Calculated properties

Crystal, Space group, Case, Method, Remark, Result, lab value
ordered GaAs₀.₂Sb₀.₈, Cm, -, PET-OMat-S (machine-learned potential), -, cell volume per atom 28.7 Å³/atom, -
(0 0 1) clinopyroxene magnesium metagermanate surface, C2/c, d_slab = 5.1 Å, GGA-PBE, -, surface energy σ 1.04 J/m², -
NaBiO2, P21/m, -, HSEsol, -, computed VBM–CBM gap 2.44 eV, -
Zn₂CdF₂Br₄, I4/mmm, -, HSE, -, computed VBM–CBM gap 2.93 eV, -
(112̄0) WC-type molybdenum mononitride surface, -, d_slab = 7.2 Å, PW91, -, D(E) averaged from about 0.2 eV below to about 0.2 eV above EF 0.665 states/eV per atom, -
ordered Sn₀.₅Si₀.₅O₂, P321, -, optB86b-vdW, doubtful: it includes the strain energy of another functional's geometry, enthalpy of formation -2.10 eV atom⁻¹, -
(1 1 1) fcc gold surface, -, d_slab = 7.1 Å, GGA-PBE, -, D(E) averaged from about 0.2 eV below to about 0.2 eV above EF 0.311 states/eV per atom, -
ordered Ga₀.₅Al₁.₅O₃, Cm, "fluorine atom occupying an oxygen lattice site (F_O) (site 1 of 6), 1 out of 18", SevenNet-l3i5 (machine-learned potential), -, substitutional energy 1.21 eV, -
ScTaGe2Te2, P4mm, "Si substituting for Ge, 1 in 8", GGA-PBEsol, -, unit cell dimension a 3.796 Å; c-axis length 8.369 Å; mean dopant-site bond length (CN = 8) 2.723 Å; volume change per atom -0.545 %, -
ordered Mg₀.₅Zn₀.₅O, R3̄m, -, PBE+D3, doubtful: it includes the strain energy of another functional's geometry, enthalpy of formation -2.05 eV atom⁻¹, -
GeSi5N8, Pm, "Ga substituting for Si (site 4 of 5), 1 in 10", GGA-PBEsol, -, substitutional energy 3.76 eV, -
(1 1 0) zinc-blende tin carbide surface, F4̄3m, 8.9 Å thick hydrogen-passivated film, GGA-PBE, -, electron affinity 2.61 eV, -
ordered In₁.₅Al₀.₅O₃, R3, "neutral missing indium atom (v_In) (site 3 of 3), 40-atom supercell", r²SCAN, -, cell spin magnetic moment 3 μB; largest atomic spin magnetic moment 0.336 μB, -
ordered WHf₀.₅Ti₀.₅O₄, Pmmm, -, PET-MAD-S 1.6 (machine-learned potential), -, Debye characteristic temperature from elastic data 483.8 K, -
AgPS3, C2/m, "(110) surface, 5.7 Å film", GGA-PBE, -, surface energy σ 0.04 J/m², -
(101̄0) wurtzite gallium antimonide surface, P6₃mc, d_slab = 3.7 Å, HSE06@PBE, -, computed VBM–CBM gap 1.80 eV, "GaSb (P63mc): band gap 0.84 eV (nanostructure, monochromated valence EELS onset)"
ZnPS₃, C2/m, "two-dimensional crystal, 2L", PBE+D3(BJ), -, electron affinity 3.82 eV, -
AlGaAs2, Cm, "(010) surface, 7.9 Å film", rSCAN, -, ionization energy 5.69 eV, -
Sn₃ZnO₄, P1̄, -, r²SCAN, -, cell volume per atom 17.7 Å³/atom, -
Ti₃MoCN₃, Amm2, -, r²SCAN, -, D(E) averaged from about 0.4 eV below to about 0.4 eV above EF 0.335 states/eV per atom, -
MoWSi4, P4/nmm, "(100) surface, 8.1 Å film", GGA-PBE, -, mean nearest-neighbour distance 2.562 Å; film thickness (nucleus to nucleus) 6.380 Å; separation of the closest pair of atoms 2.522 Å, -
(101̄0) Ti₃CN₂ surface, P3̄m1, d_slab = 5.2 Å, LDA, -, D(E) averaged from about 0.2 eV below to about 0.2 eV above EF 0.501 states/eV per atom, -
(112̄0) CoFe surface, R3̄m, d_slab = 6.3 Å, GGA-PBE, -, mean nearest-neighbour distance 2.428 Å; film thickness (nucleus to nucleus) 5.028 Å; separation of the closest pair of atoms 2.362 Å, -
Nb₃B₂, P4/mbm, -, GGA-PBEsol, -, D(E) averaged from about 0.2 eV below to about 0.2 eV above EF 0.289 states/eV per atom, -
(112̄0) K₂NaCl₃ surface, P3̄m1, d_slab = 4.3 Å, PET-MAD-S 1.6+D3(BJ) (machine-learned potential), -, surface energy σ 0.35 J/m², -
alpha-quartz silica, -, "nitrogen atom occupying an oxygen lattice site (N_O), 1 out of 18", GGA-PBEsol, -, unit cell dimension a 4.962 Å; c-axis length 5.440 Å; mean dopant-site bond length (CN = 2) 1.704 Å; volume change per atom 0.836 %, -
(1 0 0) LaPd₂Ge₂ surface, I4/mmm, d_slab = 4.3 Å, r²SCAN, -, D(E) averaged from about 0.2 eV below to about 0.2 eV above EF 0.742 states/eV per atom, -
(1 0 0) yttrium niobate surface, P2₁, d_slab = 5.2 Å, PBE0@PBE, -, ionization energy 8.37 eV, -
2H-tungsten disulfide, P6₃/mmc, "two-dimensional crystal, 2L", HSE06@PBE, -, computed smallest valence-to-conduction band gap at the same k-point 2.311 eV, bulk WS2 (P63/mmc): smallest direct gap 1.97 eV (spectroscopic ellipsometry)
Ta₂Si₃C₅, R3m, "gallium atom occupying a silicon lattice site (Ga_Si) (site 3 of 3), doped with 16.7% gallium", GGA-PBEsol, -, mean dopant-site bond length (CN = 4) 2.044 Å; volume change per atom -0.649 %, -
ordered Mo₀.₇₅W₀.₂₅SSe, R3m, "two-dimensional crystal, 2L", rVV10, -, computed smallest valence-to-conduction band gap at the same k-point 1.038 eV, -
InGaAl2O6, Cm, "neutral In-on-Al antisite (site 1 of 2), 30-atom cell, from the pure elements", optB88-vdW, doubtful: it includes the strain energy of another functional's geometry, E_f 5.10 eV, -